r²SCAN run on argutite (germanium dioxide) finished: cell volume per atom = 9 Å³/atom [observed: volume = 9.26 Å³/atom (diffraction)]